Computed values

Crystal & Symmetry & System & Method & Remark & Result & experimental value \\
\hline
AsBaRb & P6$_{3}$/mmc & - & DFT-PBEsol & - & lowest Γ-point phonon frequency excluding acoustic modes (imaginary reported as negative) 46.41 cm-1 & - \\
Sr2H4SeS3 & Cm & -1% uniaxial strain along [001] & DFT (LDA) & - & elastic strain energy 0.100 meV/atom; σ$_{uniaxial}$ (tensile > 0) -0.156 GPa & - \\
Ruddlesden-Popper strontium orthotitanate & I4/mmm & +2.25% shear deformation between [001] and [110] & LAK & - & calculated bandgap 2.53 eV & unstrained Sr2TiO4 (I4/mmm): band gap 3.25 eV (powder, photoelectrochemical photocurrent spectrum) \\
Co$_{2}$FeGa & P4/mmm & using the Co$_{2}$FeAl cell parameters & PET-OMat-S (machine-learned potential) & without LO-TO splitting & maximum zone-center phonon frequency (no LO-TO splitting) 290 cm-1 & - \\
Bi$_{2}$CdSr$_{2}$ & Cmc2$_{1}$ & - & DFT-r2SCAN & - & calculated bandgap 0.41 eV & - \\
carbon subsulfide & Cmce & at p = 1 GPa & DFT (LDA) & - & calculated bandgap 1.09 eV & - \\
quaternary Heusler CoMnNiSn & F$\bar{4}$3m & - & SCAN & doubtful: it includes the strain energy of another functional's geometry & formation energy per atom -0.28 eV per atom & - \\
Ir3Zn & P-6m2 & - & DFT-PBEsol & - & Debye temperature from elastic wave velocities 371.2 K & - \\
CuMgZn & Pm & - & PET-MAD-S 1.6 (machine-learned potential) & doubtful & lowest Γ-point phonon frequency excluding acoustic modes (imaginary reported as negative) 39.62 cm-1 & - \\
Cs$_{2}$S$_{2}$Te & Cmc2$_{1}$ & - & DFT (LDA) & doubtful & reciprocal of the direction-averaged inverse hole effective mass 1.743 mₑ & - \\
O$_{6}$Pd$_{2}$Zr & P$\bar{3}$1m & under uniaxial strain of +0.5% in the [1$\bar{1}$00] direction & DFT-r2SCAN & - & ⟨ε$_{⊥}$⟩ -0.196 % & - \\
RuPdNi2Si2 & P4mm & - & SCAN & - & electronic DOS in a window of about ±0.2 eV centered on the Fermi energy 0.469 states/eV per atom & - \\